Compound	Space group	Case	Theory	Remark	Result	measured
orthorhombic AgAl3Sb2Te2	Pmc21, No. 26	temperature: 300	r2SCAN+rVV10	-	highest principal lattice thermal conductivity (LTC) at 300 K from an r2SCAN phonon BTE calculation 4.10 W m-1 K-1; direction-averaged phonon thermal conductivity of the isotopically pure crystal at 300 K from the Boltzmann transport equation with r2SCAN 2.62 W m-1 K-1; τ_4ph⁻¹/τ_tot⁻¹ for heat-carrying modes (r2SCAN-BTE, T = 300 K) 22.8 %; phonon mean free path at which the normalized cumulative κL reaches 0.5 (BTE with r2SCAN, T = 300 K) 23.7 nm; lattice thermal conductivity along the a axis at 300 K from the Boltzmann transport equation with r2SCAN 4.10 W m-1 K-1; lattice thermal cond. κ_latt ∥ b (T = 300 K, r2SCAN, Boltzmann eq.) 0.93 W m-1 K-1	-
c-BAs	-	temperature: 300	r2SCAN+rVV10	-	highest principal lattice thermal conductivity (LTC) at 300 K from an r2SCAN phonon BTE calculation 1424.94 W m-1 K-1; direction-averaged phonon thermal conductivity of the isotopically pure crystal at 300 K from the Boltzmann transport equation with r2SCAN 1670.79 W m-1 K-1; τ_4ph⁻¹/τ_tot⁻¹ for heat-carrying modes (r2SCAN-BTE, T = 300 K) 24.1 %; phonon mean free path at which the normalized cumulative κL reaches 0.5 (BTE with r2SCAN, T = 300 K) 1290.8 nm; lattice thermal conductivity along the a axis at 300 K from the Boltzmann transport equation with r2SCAN 1424.94 W m-1 K-1; lattice thermal cond. κ_latt ∥ b (T = 300 K, r2SCAN, Boltzmann eq.) 1424.94 W m-1 K-1	thermal conductivity = 1000 W/(m K) (zincblende, single crystal, grown by CVT with NH4I)
rhombohedral MgCdCl4	R-3m, No. 166	temperature: 300	r2SCAN+rVV10	-	highest principal lattice thermal conductivity (LTC) at 300 K from an r2SCAN phonon BTE calculation 4.94 W m-1 K-1; direction-averaged phonon thermal conductivity of the isotopically pure crystal at 300 K from the Boltzmann transport equation with r2SCAN 3.55 W m-1 K-1; τ_4ph⁻¹/τ_tot⁻¹ for heat-carrying modes (r2SCAN-BTE, T = 300 K) 10.0 %; phonon mean free path at which the normalized cumulative κL reaches 0.5 (BTE with r2SCAN, T = 300 K) 11.0 nm; lattice thermal conductivity along the a axis at 300 K from the Boltzmann transport equation with r2SCAN 4.94 W m-1 K-1; lattice thermal cond. κ_latt ∥ b (T = 300 K, r2SCAN, Boltzmann eq.) 4.94 W m-1 K-1	-
orthorhombic Be4SiO6	C222, No. 21	temperature: 300	r²SCAN	-	highest principal lattice thermal conductivity (LTC) at 300 K from an r2SCAN phonon BTE calculation 96.55 W m-1 K-1; direction-averaged phonon thermal conductivity of the isotopically pure crystal at 300 K from the Boltzmann transport equation with r2SCAN 90.86 W m-1 K-1; τ_4ph⁻¹/τ_tot⁻¹ for heat-carrying modes (r2SCAN-BTE, T = 300 K) 1.7 %; phonon mean free path at which the normalized cumulative κL reaches 0.5 (BTE with r2SCAN, T = 300 K) 110.7 nm; lattice thermal conductivity along the a axis at 300 K from the Boltzmann transport equation with r2SCAN 86.46 W m-1 K-1; lattice thermal cond. κ_latt ∥ b (T = 300 K, r2SCAN, Boltzmann eq.) 96.55 W m-1 K-1	-
monoclinic Ge2OsTe2	P21/c, No. 14	temperature: 300	r2SCAN+rVV10	-	highest principal lattice thermal conductivity (LTC) at 300 K from an r2SCAN phonon BTE calculation 10.95 W m-1 K-1; direction-averaged phonon thermal conductivity of the isotopically pure crystal at 300 K from the Boltzmann transport equation with r2SCAN 10.86 W m-1 K-1; τ_4ph⁻¹/τ_tot⁻¹ for heat-carrying modes (r2SCAN-BTE, T = 300 K) 3.0 %; phonon mean free path at which the normalized cumulative κL reaches 0.5 (BTE with r2SCAN, T = 300 K) 77.1 nm; lattice thermal conductivity along the a axis at 300 K from the Boltzmann transport equation with r2SCAN 10.05 W m-1 K-1; lattice thermal cond. κ_latt ∥ b (T = 300 K, r2SCAN, Boltzmann eq.) 10.72 W m-1 K-1	-
CaB2C2	I4/mcm	temperature: 300	r²SCAN	-	highest principal lattice thermal conductivity (LTC) at 300 K from an r2SCAN phonon BTE calculation 44.65 W m-1 K-1; direction-averaged phonon thermal conductivity of the isotopically pure crystal at 300 K from the Boltzmann transport equation with r2SCAN 38.97 W m-1 K-1; τ_4ph⁻¹/τ_tot⁻¹ for heat-carrying modes (r2SCAN-BTE, T = 300 K) 8.0 %; phonon mean free path at which the normalized cumulative κL reaches 0.5 (BTE with r2SCAN, T = 300 K) 27.7 nm; lattice thermal conductivity along the a axis at 300 K from the Boltzmann transport equation with r2SCAN 44.65 W m-1 K-1; lattice thermal cond. κ_latt ∥ b (T = 300 K, r2SCAN, Boltzmann eq.) 44.65 W m-1 K-1	-
tetragonal InO	I4/mmm, No. 139	-	r²SCAN	-	highest principal lattice thermal conductivity (LTC) at 300 K from an r2SCAN phonon BTE calculation 25.16 W m-1 K-1	-
tetragonal TaBO4	I41/amd, No. 141	temperature: 300, grain: 1000	r²SCAN	-	highest principal lattice thermal conductivity (LTC) at 300 K from an r2SCAN phonon BTE calculation 51.95 W m-1 K-1; direction-averaged phonon thermal conductivity of the isotopically pure crystal at 300 K from the Boltzmann transport equation with r2SCAN 46.27 W m-1 K-1; τ_4ph⁻¹/τ_tot⁻¹ for heat-carrying modes (r2SCAN-BTE, T = 300 K) 2.0 %; phonon mean free path at which the normalized cumulative κL reaches 0.5 (BTE with r2SCAN, T = 300 K) 190.5 nm; lattice thermal conductivity along the a axis at 300 K from the Boltzmann transport equation with r2SCAN 43.19 W m-1 K-1; lattice thermal cond. κ_latt ∥ b (T = 300 K, r2SCAN, Boltzmann eq.) 43.19 W m-1 K-1	-
orthorhombic ZrSn2O6	Pbcn, No. 60	temperature: 300	r²SCAN	-	highest principal lattice thermal conductivity (LTC) at 300 K from an r2SCAN phonon BTE calculation 13.67 W m-1 K-1; direction-averaged phonon thermal conductivity of the isotopically pure crystal at 300 K from the Boltzmann transport equation with r2SCAN 12.49 W m-1 K-1; τ_4ph⁻¹/τ_tot⁻¹ for heat-carrying modes (r2SCAN-BTE, T = 300 K) 2.0 %; phonon mean free path at which the normalized cumulative κL reaches 0.5 (BTE with r2SCAN, T = 300 K) 68.8 nm; lattice thermal conductivity along the a axis at 300 K from the Boltzmann transport equation with r2SCAN 11.81 W m-1 K-1; lattice thermal cond. κ_latt ∥ b (T = 300 K, r2SCAN, Boltzmann eq.) 11.04 W m-1 K-1	-
Mg3Ge2Te6	P-31c	temperature: 300	r²SCAN	-	highest principal lattice thermal conductivity (LTC) at 300 K from an r2SCAN phonon BTE calculation 1.54 W m-1 K-1; direction-averaged phonon thermal conductivity of the isotopically pure crystal at 300 K from the Boltzmann transport equation with r2SCAN 1.32 W m-1 K-1; τ_4ph⁻¹/τ_tot⁻¹ for heat-carrying modes (r2SCAN-BTE, T = 300 K) 7.8 %; phonon mean free path at which the normalized cumulative κL reaches 0.5 (BTE with r2SCAN, T = 300 K) 26.0 nm; lattice thermal conductivity along the a axis at 300 K from the Boltzmann transport equation with r2SCAN 1.54 W m-1 K-1; lattice thermal cond. κ_latt ∥ b (T = 300 K, r2SCAN, Boltzmann eq.) 1.54 W m-1 K-1	-
orthorhombic BaGeSi	Pnma, No. 62	temperature: 300	r²SCAN	-	highest principal lattice thermal conductivity (LTC) at 300 K from an r2SCAN phonon BTE calculation 1.20 W m-1 K-1; direction-averaged phonon thermal conductivity of the isotopically pure crystal at 300 K from the Boltzmann transport equation with r2SCAN 1.12 W m-1 K-1; τ_4ph⁻¹/τ_tot⁻¹ for heat-carrying modes (r2SCAN-BTE, T = 300 K) 9.4 %; phonon mean free path at which the normalized cumulative κL reaches 0.5 (BTE with r2SCAN, T = 300 K) 21.4 nm; lattice thermal conductivity along the a axis at 300 K from the Boltzmann transport equation with r2SCAN 1.02 W m-1 K-1; lattice thermal cond. κ_latt ∥ b (T = 300 K, r2SCAN, Boltzmann eq.) 1.20 W m-1 K-1	-
Cs28HgZn7P14	R-3	temperature: 300	r²SCAN	-	highest principal lattice thermal conductivity (LTC) at 300 K from an r2SCAN phonon BTE calculation 0.30 W m-1 K-1; direction-averaged phonon thermal conductivity of the isotopically pure crystal at 300 K from the Boltzmann transport equation with r2SCAN 0.30 W m-1 K-1; τ_4ph⁻¹/τ_tot⁻¹ for heat-carrying modes (r2SCAN-BTE, T = 300 K) 14.9 %; phonon mean free path at which the normalized cumulative κL reaches 0.5 (BTE with r2SCAN, T = 300 K) 13.4 nm; lattice thermal conductivity along the a axis at 300 K from the Boltzmann transport equation with r2SCAN 0.30 W m-1 K-1; lattice thermal cond. κ_latt ∥ b (T = 300 K, r2SCAN, Boltzmann eq.) 0.30 W m-1 K-1	-
monoclinic Mg3HgCd2Sb12	C2, No. 5	temperature: 300	r2SCAN+rVV10	-	highest principal lattice thermal conductivity (LTC) at 300 K from an r2SCAN phonon BTE calculation 1.25 W m-1 K-1; direction-averaged phonon thermal conductivity of the isotopically pure crystal at 300 K from the Boltzmann transport equation with r2SCAN 1.05 W m-1 K-1; τ_4ph⁻¹/τ_tot⁻¹ for heat-carrying modes (r2SCAN-BTE, T = 300 K) 20.5 %; phonon mean free path at which the normalized cumulative κL reaches 0.5 (BTE with r2SCAN, T = 300 K) 29.2 nm; lattice thermal conductivity along the a axis at 300 K from the Boltzmann transport equation with r2SCAN 0.88 W m-1 K-1; lattice thermal cond. κ_latt ∥ b (T = 300 K, r2SCAN, Boltzmann eq.) 1.09 W m-1 K-1	-
orthorhombic Mg2HgTe3	Fdd2, No. 43	temperature: 300	r²SCAN	-	highest principal lattice thermal conductivity (LTC) at 300 K from an r2SCAN phonon BTE calculation 1.18 W m-1 K-1; direction-averaged phonon thermal conductivity of the isotopically pure crystal at 300 K from the Boltzmann transport equation with r2SCAN 1.09 W m-1 K-1; τ_4ph⁻¹/τ_tot⁻¹ for heat-carrying modes (r2SCAN-BTE, T = 300 K) 22.8 %; phonon mean free path at which the normalized cumulative κL reaches 0.5 (BTE with r2SCAN, T = 300 K) 101.0 nm; lattice thermal conductivity along the a axis at 300 K from the Boltzmann transport equation with r2SCAN 0.98 W m-1 K-1; lattice thermal cond. κ_latt ∥ b (T = 300 K, r2SCAN, Boltzmann eq.) 1.09 W m-1 K-1	-
Al2WO6	P42/mnm	temperature: 300, grain: 20	r²SCAN	-	highest principal lattice thermal conductivity (LTC) at 300 K from an r2SCAN phonon BTE calculation 14.65 W m-1 K-1; direction-averaged phonon thermal conductivity of the isotopically pure crystal at 300 K from the Boltzmann transport equation with r2SCAN 14.19 W m-1 K-1; τ_4ph⁻¹/τ_tot⁻¹ for heat-carrying modes (r2SCAN-BTE, T = 300 K) 3.4 %; phonon mean free path at which the normalized cumulative κL reaches 0.5 (BTE with r2SCAN, T = 300 K) 59.6 nm; lattice thermal conductivity along the a axis at 300 K from the Boltzmann transport equation with r2SCAN 14.65 W m-1 K-1; lattice thermal cond. κ_latt ∥ b (T = 300 K, r2SCAN, Boltzmann eq.) 14.65 W m-1 K-1	-
MgO	-	temperature: 300, grain: 20	r²SCAN	-	highest principal lattice thermal conductivity (LTC) at 300 K from an r2SCAN phonon BTE calculation 58.26 W m-1 K-1; direction-averaged phonon thermal conductivity of the isotopically pure crystal at 300 K from the Boltzmann transport equation with r2SCAN 66.48 W m-1 K-1; τ_4ph⁻¹/τ_tot⁻¹ for heat-carrying modes (r2SCAN-BTE, T = 300 K) 10.1 %; phonon mean free path at which the normalized cumulative κL reaches 0.5 (BTE with r2SCAN, T = 300 K) 43.5 nm; lattice thermal conductivity along the a axis at 300 K from the Boltzmann transport equation with r2SCAN 58.26 W m-1 K-1; lattice thermal cond. κ_latt ∥ b (T = 300 K, r2SCAN, Boltzmann eq.) 58.26 W m-1 K-1	thermal conductivity = 37 W/(m K) (ceramic, 300 K)
rhombohedral Bi2Te3	R-3m	temperature: 300	r2SCAN+rVV10	-	highest principal lattice thermal conductivity (LTC) at 300 K from an r2SCAN phonon BTE calculation 2.21 W m-1 K-1; direction-averaged phonon thermal conductivity of the isotopically pure crystal at 300 K from the Boltzmann transport equation with r2SCAN 1.73 W m-1 K-1; τ_4ph⁻¹/τ_tot⁻¹ for heat-carrying modes (r2SCAN-BTE, T = 300 K) 8.8 %; phonon mean free path at which the normalized cumulative κL reaches 0.5 (BTE with r2SCAN, T = 300 K) 23.5 nm; lattice thermal conductivity along the a axis at 300 K from the Boltzmann transport equation with r2SCAN 2.21 W m-1 K-1; lattice thermal cond. κ_latt ∥ b (T = 300 K, r2SCAN, Boltzmann eq.) 2.21 W m-1 K-1	thermal conductivity = 1.5 W/(m K) (rhombohedral, in the basal plane, approximate value)
ZnAl4ON4	Cmc21	-	r²SCAN	-	highest principal lattice thermal conductivity (LTC) at 300 K from an r2SCAN phonon BTE calculation 57.12 W m-1 K-1	-
tetragonal Be2TeSe	P-4m2, No. 115	temperature: 300, grain: 20	r2SCAN+rVV10	-	highest principal lattice thermal conductivity (LTC) at 300 K from an r2SCAN phonon BTE calculation 54.06 W m-1 K-1; direction-averaged phonon thermal conductivity of the isotopically pure crystal at 300 K from the Boltzmann transport equation with r2SCAN 73.15 W m-1 K-1; τ_4ph⁻¹/τ_tot⁻¹ for heat-carrying modes (r2SCAN-BTE, T = 300 K) 6.4 %; phonon mean free path at which the normalized cumulative κL reaches 0.5 (BTE with r2SCAN, T = 300 K) 128.7 nm; lattice thermal conductivity along the a axis at 300 K from the Boltzmann transport equation with r2SCAN 54.06 W m-1 K-1; lattice thermal cond. κ_latt ∥ b (T = 300 K, r2SCAN, Boltzmann eq.) 54.06 W m-1 K-1	-
orthorhombic MgZn2O3	Cmc21, No. 36	temperature: 300	r²SCAN	-	highest principal lattice thermal conductivity (LTC) at 300 K from an r2SCAN phonon BTE calculation 30.26 W m-1 K-1; direction-averaged phonon thermal conductivity of the isotopically pure crystal at 300 K from the Boltzmann transport equation with r2SCAN 28.15 W m-1 K-1; τ_4ph⁻¹/τ_tot⁻¹ for heat-carrying modes (r2SCAN-BTE, T = 300 K) 7.1 %; phonon mean free path at which the normalized cumulative κL reaches 0.5 (BTE with r2SCAN, T = 300 K) 133.5 nm; lattice thermal conductivity along the a axis at 300 K from the Boltzmann transport equation with r2SCAN 24.80 W m-1 K-1; lattice thermal cond. κ_latt ∥ b (T = 300 K, r2SCAN, Boltzmann eq.) 24.40 W m-1 K-1	-
trigonal KLuMg6S8	P-3m1, No. 164	temperature: 300	r²SCAN	-	highest principal lattice thermal conductivity (LTC) at 300 K from an r2SCAN phonon BTE calculation 13.41 W m-1 K-1; direction-averaged phonon thermal conductivity of the isotopically pure crystal at 300 K from the Boltzmann transport equation with r2SCAN 10.14 W m-1 K-1; τ_4ph⁻¹/τ_tot⁻¹ for heat-carrying modes (r2SCAN-BTE, T = 300 K) 10.0 %; phonon mean free path at which the normalized cumulative κL reaches 0.5 (BTE with r2SCAN, T = 300 K) 31.7 nm; lattice thermal conductivity along the a axis at 300 K from the Boltzmann transport equation with r2SCAN 13.41 W m-1 K-1; lattice thermal cond. κ_latt ∥ b (T = 300 K, r2SCAN, Boltzmann eq.) 13.41 W m-1 K-1	-
orthorhombic BaThTe3	Pnma, No. 62	temperature: 300	r²SCAN	-	highest principal lattice thermal conductivity (LTC) at 300 K from an r2SCAN phonon BTE calculation 1.37 W m-1 K-1; direction-averaged phonon thermal conductivity of the isotopically pure crystal at 300 K from the Boltzmann transport equation with r2SCAN 0.78 W m-1 K-1; τ_4ph⁻¹/τ_tot⁻¹ for heat-carrying modes (r2SCAN-BTE, T = 300 K) 9.0 %; phonon mean free path at which the normalized cumulative κL reaches 0.5 (BTE with r2SCAN, T = 300 K) 8.9 nm; lattice thermal conductivity along the a axis at 300 K from the Boltzmann transport equation with r2SCAN 0.50 W m-1 K-1; lattice thermal cond. κ_latt ∥ b (T = 300 K, r2SCAN, Boltzmann eq.) 1.37 W m-1 K-1	-
trigonal YTiSbO6	P312, No. 149	temperature: 300	r²SCAN	-	highest principal lattice thermal conductivity (LTC) at 300 K from an r2SCAN phonon BTE calculation 8.94 W m-1 K-1; direction-averaged phonon thermal conductivity of the isotopically pure crystal at 300 K from the Boltzmann transport equation with r2SCAN 8.46 W m-1 K-1; τ_4ph⁻¹/τ_tot⁻¹ for heat-carrying modes (r2SCAN-BTE, T = 300 K) 3.5 %; phonon mean free path at which the normalized cumulative κL reaches 0.5 (BTE with r2SCAN, T = 300 K) 38.1 nm; lattice thermal conductivity along the a axis at 300 K from the Boltzmann transport equation with r2SCAN 8.94 W m-1 K-1; lattice thermal cond. κ_latt ∥ b (T = 300 K, r2SCAN, Boltzmann eq.) 8.94 W m-1 K-1	-
rhombohedral LiHfZrIr2CuSn2	R3m, No. 160	temperature: 300	r2SCAN+rVV10	-	highest principal lattice thermal conductivity (LTC) at 300 K from an r2SCAN phonon BTE calculation 1.14 W m-1 K-1; direction-averaged phonon thermal conductivity of the isotopically pure crystal at 300 K from the Boltzmann transport equation with r2SCAN 1.12 W m-1 K-1; τ_4ph⁻¹/τ_tot⁻¹ for heat-carrying modes (r2SCAN-BTE, T = 300 K) 32.0 %; phonon mean free path at which the normalized cumulative κL reaches 0.5 (BTE with r2SCAN, T = 300 K) 6.6 nm; lattice thermal conductivity along the a axis at 300 K from the Boltzmann transport equation with r2SCAN 1.10 W m-1 K-1; lattice thermal cond. κ_latt ∥ b (T = 300 K, r2SCAN, Boltzmann eq.) 1.10 W m-1 K-1	-
monoclinic AlNbO4	-	-	r²SCAN	-	highest principal lattice thermal conductivity (LTC) at 300 K from an r2SCAN phonon BTE calculation 21.16 W m-1 K-1; phonon thermal conductivity divided by linear expansion coefficient at 300 K from r2SCAN 4.92 MW/m	-
orthorhombic TiGe3O8	Cmmm, No. 65	temperature: 300	r²SCAN	-	highest principal lattice thermal conductivity (LTC) at 300 K from an r2SCAN phonon BTE calculation 29.40 W m-1 K-1; direction-averaged phonon thermal conductivity of the isotopically pure crystal at 300 K from the Boltzmann transport equation with r2SCAN 24.34 W m-1 K-1; τ_4ph⁻¹/τ_tot⁻¹ for heat-carrying modes (r2SCAN-BTE, T = 300 K) 3.7 %; phonon mean free path at which the normalized cumulative κL reaches 0.5 (BTE with r2SCAN, T = 300 K) 45.5 nm; lattice thermal conductivity along the a axis at 300 K from the Boltzmann transport equation with r2SCAN 20.94 W m-1 K-1; lattice thermal cond. κ_latt ∥ b (T = 300 K, r2SCAN, Boltzmann eq.) 20.70 W m-1 K-1	-
cubic Cu3VSe4	P-43m, No. 215	temperature: 300, grain: 50	r2SCAN+rVV10	-	highest principal lattice thermal conductivity (LTC) at 300 K from an r2SCAN phonon BTE calculation 7.74 W m-1 K-1; direction-averaged phonon thermal conductivity of the isotopically pure crystal at 300 K from the Boltzmann transport equation with r2SCAN 7.93 W m-1 K-1; τ_4ph⁻¹/τ_tot⁻¹ for heat-carrying modes (r2SCAN-BTE, T = 300 K) 13.4 %; phonon mean free path at which the normalized cumulative κL reaches 0.5 (BTE with r2SCAN, T = 300 K) 129.3 nm; lattice thermal conductivity along the a axis at 300 K from the Boltzmann transport equation with r2SCAN 7.74 W m-1 K-1; lattice thermal cond. κ_latt ∥ b (T = 300 K, r2SCAN, Boltzmann eq.) 7.74 W m-1 K-1	thermal conductivity = 5.79 W/(m K) (295 K, home-made apparatus)
VO	Pbcm	temperature: 300, grain: 20	r²SCAN	without scattering by spins	highest principal lattice thermal conductivity (LTC) at 300 K from an r2SCAN phonon BTE calculation 48.62 W m-1 K-1; direction-averaged phonon thermal conductivity of the isotopically pure crystal at 300 K from the Boltzmann transport equation with r2SCAN 38.71 W m-1 K-1; lattice thermal conductivity along the a axis at 300 K from the Boltzmann transport equation with r2SCAN 34.28 W m-1 K-1; lattice thermal cond. κ_latt ∥ b (T = 300 K, r2SCAN, Boltzmann eq.) 33.16 W m-1 K-1; κL along c at 300 K (r2SCAN-BTE) 48.62 W m-1 K-1	-
rhombohedral BeGaNS	R3m, No. 160	temperature: 300, grain: 20	r²SCAN	-	highest principal lattice thermal conductivity (LTC) at 300 K from an r2SCAN phonon BTE calculation 90.48 W m-1 K-1; direction-averaged phonon thermal conductivity of the isotopically pure crystal at 300 K from the Boltzmann transport equation with r2SCAN 79.40 W m-1 K-1; τ_4ph⁻¹/τ_tot⁻¹ for heat-carrying modes (r2SCAN-BTE, T = 300 K) 4.1 %; phonon mean free path at which the normalized cumulative κL reaches 0.5 (BTE with r2SCAN, T = 300 K) 122.6 nm; lattice thermal conductivity along the a axis at 300 K from the Boltzmann transport equation with r2SCAN 90.48 W m-1 K-1; lattice thermal cond. κ_latt ∥ b (T = 300 K, r2SCAN, Boltzmann eq.) 90.48 W m-1 K-1	-
rhombohedral Si4BC4P	R3m, No. 160	temperature: 300, grain: 20	r2SCAN+rVV10	-	highest principal lattice thermal conductivity (LTC) at 300 K from an r2SCAN phonon BTE calculation 365.54 W m-1 K-1; direction-averaged phonon thermal conductivity of the isotopically pure crystal at 300 K from the Boltzmann transport equation with r2SCAN 360.25 W m-1 K-1; τ_4ph⁻¹/τ_tot⁻¹ for heat-carrying modes (r2SCAN-BTE, T = 300 K) 1.3 %; phonon mean free path at which the normalized cumulative κL reaches 0.5 (BTE with r2SCAN, T = 300 K) 387.9 nm; lattice thermal conductivity along the a axis at 300 K from the Boltzmann transport equation with r2SCAN 365.54 W m-1 K-1; lattice thermal cond. κ_latt ∥ b (T = 300 K, r2SCAN, Boltzmann eq.) 365.54 W m-1 K-1	-
tetragonal BaLa2ZnTe5	I4/mcm, No. 140	temperature: 300	r²SCAN	-	highest principal lattice thermal conductivity (LTC) at 300 K from an r2SCAN phonon BTE calculation 0.45 W m-1 K-1; direction-averaged phonon thermal conductivity of the isotopically pure crystal at 300 K from the Boltzmann transport equation with r2SCAN 0.42 W m-1 K-1; τ_4ph⁻¹/τ_tot⁻¹ for heat-carrying modes (r2SCAN-BTE, T = 300 K) 17.8 %; phonon mean free path at which the normalized cumulative κL reaches 0.5 (BTE with r2SCAN, T = 300 K) 5.9 nm; lattice thermal conductivity along the a axis at 300 K from the Boltzmann transport equation with r2SCAN 0.45 W m-1 K-1; lattice thermal cond. κ_latt ∥ b (T = 300 K, r2SCAN, Boltzmann eq.) 0.45 W m-1 K-1	-
trigonal NaLuMg6S8	P-3m1, No. 164	temperature: 300	r²SCAN	-	highest principal lattice thermal conductivity (LTC) at 300 K from an r2SCAN phonon BTE calculation 12.09 W m-1 K-1; direction-averaged phonon thermal conductivity of the isotopically pure crystal at 300 K from the Boltzmann transport equation with r2SCAN 9.01 W m-1 K-1; τ_4ph⁻¹/τ_tot⁻¹ for heat-carrying modes (r2SCAN-BTE, T = 300 K) 12.6 %; phonon mean free path at which the normalized cumulative κL reaches 0.5 (BTE with r2SCAN, T = 300 K) 28.0 nm; lattice thermal conductivity along the a axis at 300 K from the Boltzmann transport equation with r2SCAN 12.09 W m-1 K-1; lattice thermal cond. κ_latt ∥ b (T = 300 K, r2SCAN, Boltzmann eq.) 12.09 W m-1 K-1	-